DFT-PBE predicts that Li2MgTa2O7 [I4/mmm] has a D_calc of 5.968 g/cm3, an average nearest-neighbor distance of 2.034 angstrom, a cell length a of 3.933 angstrom, a unit-cell parameter c of 18.43 angstrom and an average distance from the Ta site to its 6 nearest neighbors of 1.978 angstrom.

PET-OMAD-S (machine-learned potential) predicts that Ba2Cu3O4Cl2 [I4/mmm] (+2.25% shear strain between [001] and [100]) has a total energy per atom referenced to zero strain of 0.406 meV per atom and a σ_shear of 0.316 GPa.

GW (G0W0@PBE) gives As₃Ga₄P [Cm] a calculated lowest direct bandgap of 1.491 eV. Experimentally, As3Ga4P (alloy, F-43m) has a band gap of 1.72 eV (film, photoluminescence).

DFT-HSE06 predicts that a two-dimensional structure of CdI₄Zn has a calculated lowest direct bandgap of 3.274 eV.

DFT-PBE gives Al₆Fe₆Zr [Immm] a cell volume per atom of 13.7 A^3/atom.

PBE+D3(BJ) gives GeO₆Sr₂Zr [Pmm2] (remark: doubtful) a calculated lowest direct bandgap of 2.325 eV.

DFT-PBE gives a two-dimensional structure of NbS₂Se₂Ta (uniaxially strained by +1% along a shortest lattice vector) a WF of 4.97 eV.

DFT-r2SCAN predicts that Al₂O₆SrTi [P4/mmm] has a reciprocal of the direction-averaged inverse hole effective mass of 0.666 m_0.

DFT-r2SCAN gives CuO₄Zn₃ [C2/m] ((001) plane strained biaxially by -1.5%, remaining dimensions unchanged) a magnetic moment of 0.12 Bohr magnetons per atom.

DFT-PBE predicts that NiRu₃ [P6̄m2] ((0001) plane strained biaxially by +3%, remaining dimensions unchanged) (remark: without LO-TO splitting) has a top zone-centre optical mode of 250 1/cm.

WC gives N₅Ta₄W [P6̄m2] (remark: doubtful: it includes the strain energy of another functional's geometry) a ΔE_f of -1.13 eV atom⁻¹.

PET-OMAD-S (machine-learned potential) predicts that Al₂AsP [R3m] has a bulk modulus B of 76 GPa.

DFT-PBEsol predicts that NaSn3 [Pm-3m] has a cell length a of 4.678 angstrom, a D_calc of 6.151 g/cm3, an average nearest-neighbor distance of 3.308 angstrom, a minimum first-shell coordination distance d_min of Na of 3.308 angstrom and a first-shell Na bond distance (max.) of 3.308 angstrom.

DFT (LDA) gives FH₂La [P6/mmm] (uniaxially strained by +1.6% along [112̄0]) a cell volume per atom of 16.9 A^3/atom.

DFT-PBE predicts that CoPtRu₂Si₄ [Pm] has a ΔE_f of -0.60 eV atom⁻¹.

PBE+rVV10L gives Cd2SSe [P-4m2] (-1.2% biaxial strain in the (001) plane) a calculated lowest direct bandgap of 0.634 eV.

DFT (LDA) gives As₂In₅P₃ [Cm] (uniaxially strained by -1.2% along [010]) a calculated energy gap of 0.00 eV. Experiment gives As2In5P3 (alloy, F-43m) a band gap of 0.93 eV (film, 4 K, photoluminescence).

DFT-PBEsol predicts that Pb2SnTiO6 [I4mm] has a ΔE_f of -1.93 eV atom⁻¹.

DFT-PBEsol predicts that a two-dimensional structure of GaInS₂ (+1% in-plane biaxial strain) (remark: doubtful) has an electron affinity of 4.62 eV.

DFT-PBEsol predicts that CrMoSb₄ [P2/m] (ε_biax = -1% in the (001) plane) has a cell volume per atom of 22.2 A^3/atom.

DFT-PBEsol predicts that FePI [Pmn21] (+2% uniaxial strain along [010], other dimensions held) (remark: without LO-TO splitting) has a top zone-centre optical mode of 393 1/cm.

GW (G0W0@LDA) gives Be₂GeLi₂S [P4mm] a calculated lowest direct bandgap of 1.495 eV.

GFN1-xTB (tight binding) gives w-InN (at a pressure of 3 GPa) a lowest optical phonon frequency at Γ (imaginary shown as negative) of 66.19 1/cm.

SevenNet-0 (machine-learned potential) gives GeSn₃ [C2/m] (remark: doubtful: it relaxed to a cell whose proportions differ from the given one's by over 8%) a cell volume per atom of 26.6 A^3/atom.

HSE06@PBE predicts that HfO₆Sr₂Zr [P4/mmm] (at a pressure of 5 GPa) has a calculated lowest direct bandgap of 5.715 eV.

PBE+D3(BJ) gives NbS₂Se₂W [Pm] (uniaxially strained by +1.5% along [010]) a first-shell S bond distance (max.) of 2.446 angstrom and an average transverse strain of -0.297 %.

SevenNet-l3i5 (machine-learned potential) gives AlN₅Y₄ [R3̄m] a ΔE_f of -1.49 eV atom⁻¹.

DFT-r2SCAN predicts that NZr [P6₃/mmc] (in the TaN lattice) has a bulk modulus B of 409 GPa. When unstrained NZr (Fm-3m) is measured, the bulk modulus is 248 GPa.

MS2 predicts that AuMgSn [F4̄3m] (in the MgCuSn lattice) has an electronic DOS in a window of about ±0.2 eV centered on the Fermi energy of 0.305 states/eV per atom and an average Fermi velocity of 11.04 10⁵ m/s.

MEAM (force field) predicts that Co₃Fe₅ [Cmmm] has a cell volume per atom of 11.5 A^3/atom.

DFT-PBE gives BaCaO₆Ti₂ [P4/mmm] (ε_biax = +0.75% in the (001) plane) (remark: doubtful) a reciprocal of the direction-averaged inverse hole effective mass of 1.166 m_0.

PET-OMat-S (machine-learned potential) gives Pb₃SSe₂SnTe [Pmm2] a cell volume per atom of 30.1 A^3/atom.